r2SCAN+rVV10 shifted to the HSE06 gap gives KCuSe (Cmcm) a theoretical absorption threshold measured from the band-gap energy of 0.10 eV, a direct optical absorption onset E$_{onset}$ at 10 μm⁻¹ of 2.69 eV, a coefficient of direct absorption for 589 nm light of 0.00 per μm and an ideal solar cell efficiency for a 0.5 μm thick absorber with direct absorption only of 9.7 %.
r2SCAN+rVV10 gives C₁₂H₃₆AlCl₃O₆S₆ (R-3, No. 148) a minimum H–C interatomic distance of 1.09 angstrom, a minimum O–S interatomic distance of 1.55 angstrom, a minimum Al–O interatomic distance of 1.89 angstrom and a minimum H–Cl interatomic distance of 2.49 angstrom.
r2SCAN+rVV10 gives Ba3NbP3O (Pnma) a magnitude of C$_Q$(O) of 0.314 MHz and a highest-frequency O NQR line of 0.089 MHz.
HSE06 predicts that C$_5$H$_6$N$_{10}$O (P-1) has a theoretical E$_{gap}$ of 3.24 eV.
r2SCAN gives Ta3Mo13 (Amm2) an absorptive part of the interband relative permittivity at 3 eV of 22 and an absorptive part of the interband relative permittivity at 5 eV of 19.
r2SCAN predicts that Fe3Rh4 (I4/mmm) has a net magnetic moment μ of 1.96 μB/atom.
r2SCAN predicts that TmPS (Pnma) has a mean Bader charge on thulium atoms of 1.90 e, a mean Bader charge on phosphorus atoms of -0.58 e and a mean Bader charge on sulfur atoms of -1.32 e.
r2SCAN predicts that Ca$_4$Pd$_3$Zn (Pmm2) has a ρλ along the worst axis of 28.0 ×10⁻¹⁶ Ω m².
r2SCAN shifted to the HSE06 gap gives K$_3$NbO$_3$S (P2$_1$/m) a n$_b$(589 nm) of 1.79, a n(589 nm) at 45° from c of 1.79 and an index of refraction at 31° to the a-axis for a wavelength of 589 nm of 1.88.
r2SCAN predicts that CoPt$_3$ (P6$_3$/mmc) has a net magnetic moment μ of 0.81 μB/atom. As measured, Co0.25Pt0.75 (Pm-3m) has a saturation moment per atom of 0.7 μB.
r2SCAN predicts that Sc$_4$Zr$_5$ (I4/mmm) has a minimum Zr–Zr interatomic distance of 3.17 angstrom and a minimum Sc–Zr interatomic distance of 3.21 angstrom.
HSE06 predicts that Ba$_2$ScCl$_7$ (P2$_1$) has a theoretical E$_{gap}$ of 5.06 eV.